When KAlSi₂O₆ in No. 80 is calculated with r²SCAN0, the theoretical smallest direct band-gap energy E_g,dir is 7.91 eV, the ρ is 2.51 g/cm^3 and the energy above the convex hull of competing phases is 8 meV per atom. In the lab, KAlSi2O6 (leucite, I41/a) shows a density of 2.5 g/cm³.
We ran HSE on HfO₂ in No. 12 and found that its theoretical smallest direct band-gap energy E_g,dir is 6.41 eV. Experiment gives HfO2 (monoclinic, P21/c) a smallest direct gap of 5.61 eV (powder, 300 K, diffuse reflectance).
When NaLi(BF4)2 in R32 is calculated with HSE, the theoretical smallest direct band-gap energy E_g,dir is 9.96 eV, the ρ is 2.47 g/cm^3 and the energy above the convex hull of competing phases is 50 meV per atom.
We ran HSE on Cd₃FeSe₄ in No. 115 and found that its theoretical smallest direct band-gap energy E_g,dir is 1.77 eV.
When KU₂O₆ in No. 225 is calculated with r²SCAN+U, the theoretical smallest direct band-gap energy E_g,dir is 1.59 eV.
We ran HSE on Cs₂Mg(TeO₃)₂ in No. 164 and found that its theoretical smallest direct band-gap energy E_g,dir is 4.92 eV.
When PdPt₃S₄ in No. 65 is calculated with HSEsol, the theoretical smallest direct band-gap energy E_g,dir is 1.53 eV, the theoretical band-gap energy (incl. SOC) is 1.21 eV, the ρ is 9.35 g/cm^3 and the energy above the convex hull of competing phases is 1 meV per atom.
We ran GGA-PBE on Cs2SrMgF6 in Fm-3m and found that its theoretical smallest direct band-gap energy E_g,dir is 6.80 eV.
We ran HSE on Ba₂SeCl₂ in No. 164 and found that its theoretical smallest direct band-gap energy E_g,dir is 4.34 eV.
We ran HSE on ScBeCF in P-3m1 and found that its theoretical smallest direct band-gap energy E_g,dir is 3.12 eV.
When EuGa₂Te₄ in No. 66 is calculated with HSE, the theoretical smallest direct band-gap energy E_g,dir is 0.91 eV. In experiments on EuGa2Te4 (Imma), the band gap is 1.1 eV (powder, 295 K, diffuse reflectance).
When SiH₃Br in No. 36 is calculated with r²SCAN+D4, the theoretical smallest direct band-gap energy E_g,dir is 5.37 eV.